Simulation summary

AM05 predicts that Sb2 Y1 in P4/nmm, tetragonal has an electronic density of states near the Fermi level (within about 0.4 eV) of 0.558 states/eV per atom.
DFT (PBEsol) gives Rh2O3(III)-type In2O3 a theoretical minimum direct energy gap of 1.036 eV. In experiments on In2O3 (Ia-3), the band gap is 2.7 eV.
GW (G₀W₀@r2SCAN) gives Br2 C1 O4 in Pna2_1, orthorhombic a theoretical minimum direct energy gap of 4.404 eV.
DFT (r2SCAN) predicts that ordered Sn0.5Ge0.125Si0.375 in P3m1, trigonal (under 3 GPa) has an electronic density of states near the Fermi level (within about 0.2 eV) of 0.227 states/eV per atom.
optPBE-vdW predicts that SrCoPdO6 in P-31m (remark: doubtful: a missing or small moment may come from starting with too little spin, or none) has an electronic density of states near the Fermi level (within about 0.4 eV) of 0.698 states/eV per atom and a spin polarization near the Fermi level of -20.16 %.
SCAN predicts that L12 TiIr3 in Pm-3m, cubic (under 2 GPa) has a volume per atom of 13.7 Å³ per atom. Measurements on TiIr3 (Pm-3m) at ambient pressure find a volume of 14.36 Å³/atom (diffraction).
DFT (r2SCAN) predicts that Ag3 Fe2 Ir1 Ni1 in Cm, monoclinic has an electronic density of states near the Fermi level (within about 0.2 eV) of 0.594 states/eV per atom, a spin polarization near the Fermi level of -42.98 % and a largest single-site spin moment (m_max) of 3.207 Bohr magnetons.
rVV10 gives C2H4N2NiS4 in P2_1/c, monoclinic a lattice parameter a of 7.040 Å, a lattice constant b of 12.71 Å, a c-axis lattice parameter of 10.90 Å, a D_calc of 2.137 g/cc, an average nearest-neighbor distance of 1.380 Å and a lattice angle β of the conventional cell of 129.2 °. In experiments on it, a = 8.962, b = 9.825, c = 11.28 Å (on the paper's own axes).